Simulation summary

Au2GeSe2Te in Imm2, orthorhombic | r²SCAN | volume 27 Å^3/atom
LuBaO6I in P312, trigonal, +1% (0001) biaxial strain | r²SCAN | strain-induced change in total energy 2.236 meV per atom | average in-plane stress (σxx + σyy)/2 (tensile > 0) 2.159 GPa
Al2Ga3P4N in R3m, rhombohedral | MACE-MPA-0 (machine-learned potential) | heat of formation -0.4 eV per atom
In3HfZr2 in P4/mmm, tetragonal | HSE06 | heat of formation -0.4 eV per atom
BaCa in P-3m1 | WC | DOS within ~0.2 eV of EF 1.494 states/eV per atom
2H-SiC in P63mc, +1.5% shear strain between [1-100] and [0001] | B3LYP | calculated Eg (direct) 5.771 eV; vs measured: unstrained SiC (cubic, F-43m): smallest direct gap = 6.0 eV (300 K)
Zn5MgS2Te4 in P3m1, trigonal | MACE-MPA-0 (machine-learned potential) | lowest zone-center optical phonon frequency (negative if imaginary) 23.48 cm⁻¹
Cd4ZnSSe4 in Imm2, orthorhombic | GGA-PBEsol | calculated electronic band gap 0.6 eV
CaSr2S3 in P-3m1, trigonal | HSE06 | calculated electronic band gap 3.4 eV
Li2CsAsBr6 in R-3, rhombohedral | PET-OMat-S (machine-learned potential) | B0 11 GPa
Nb3Ta2TiN6 in P3m1, trigonal | r2SCAN+D3(BJ) | volume 11 Å^3/atom
InAl3P3Bi in P3m1, trigonal, at p = 3 GPa | GGA-PBEsol | DOS within ~0.2 eV of EF 0.120 states/eV per atom
SnIn in Fddd, orthorhombic | r²SCAN | DOS within ~0.4 eV of EF 0.486 states/eV per atom
inverse Heusler CoFe2Si | PBEsol+DMFT | largest long-lived d-shell local moment in the paramagnetic state 2.431 Bohr magnetons | maximum short-time (τ = 0) d-shell moment 2.669 Bohr magnetons
MgK2H4 in I4/mmm, tetragonal | GGA-PBEsol | heat of formation -0.3 eV per atom
SnScBa2O6 in Fm-3m, cubic | SevenNet-l3i5 (machine-learned potential) | vL (polycrystal) 6.068 km s⁻¹ | shear sound speed (polycrystalline) 3.343 km s⁻¹ | θD from the mean sound velocity 450.9 K
Rh4Cr in I4/m, tetragonal, -0.5% [100] uniaxial strain | rev-vdW-DF2 | magnetic moment per atom 0.3 μB per atom
ScLaCS in R3m, rhombohedral | PET-OMat-S (machine-learned potential) | heat of formation -1.1 eV per atom
SrPdAuSi2 in I-4m2, -2.4% uniaxial strain along [110] | r²SCAN | volume 19 Å^3/atom
Al3In3NP5 in P3m1, trigonal | r2SCANh | calculated electronic band gap 0.4 eV
PbFCl-type LaSeF in P4/nmm | r²SCAN | εs 18
ε-FeSi-type nickel monosilicide | r²SCAN | volume 11 Å^3/atom; vs measured: NiSi (Pnma): volume = 12.15 Å³/atom (diffraction)
Li2B in R-3m, rhombohedral, lattice parameters set to Mg2B values | HSE06 | calculated electronic band gap 0.0 eV
Li2SrSiTe4 in I-42m, tetragonal, (001) biaxial strain, ε∥ = +2.4%, ε⊥ = 0 | HSE06 | lowest zone-center optical phonon frequency (negative if imaginary) 51.42 cm⁻¹
K2SeCl4 in I4/mmm, tetragonal | GGA-PBEsol (remark: without LO-TO splitting) | highest phonon wavenumber at q = 0 (without LO–TO splitting) 263 cm⁻¹
InScS2 in R-3m, rhombohedral | WC | elastic stiffness c33 117.1 GPa | elastic stiffness c44 31.57 GPa | Voigt-Reuss-Hill Poisson ratio ν_VRH 0.259 | vL (polycrystal) 4.883 km s⁻¹ | shear sound speed (polycrystalline) 2.786 km s⁻¹ | θD from the mean sound velocity 330.4 K
PbCaSe2 in P4/mmm, tetragonal, lattice parameters set to SrPbSe2 values | HSEsol | calculated Eg (direct) 1.234 eV
NaBO2 (sodium metaborate) in I-42d, tetragonal | GGA-PBEsol | εs 8
YScIn2N4 in P4mm, +2% biaxial strain in the (001) plane, other dimensions held | HSE06 | lowest zone-center optical phonon frequency (negative if imaginary) 39.54 cm⁻¹
Al2ScN3 in P3m1, trigonal, at p = 8 GPa | HSE06+BSE | binding energy of the lowest zero-momentum exciton 0.475 eV | energy of the lowest optically active exciton 3.862 eV | refractive index at λ = 589 nm from the Bethe–Salpeter equation 2.453
VMoAl2N4 in P3m1, trigonal | PBEsol+DMFT | largest long-lived d-shell local moment in the paramagnetic state 0.455 Bohr magnetons | maximum short-time (τ = 0) d-shell moment 1.826 Bohr magnetons | quasiparticle mass enhancement 1.462
FeCd2Ag in P4/mmm | r²SCAN | volume 17 Å^3/atom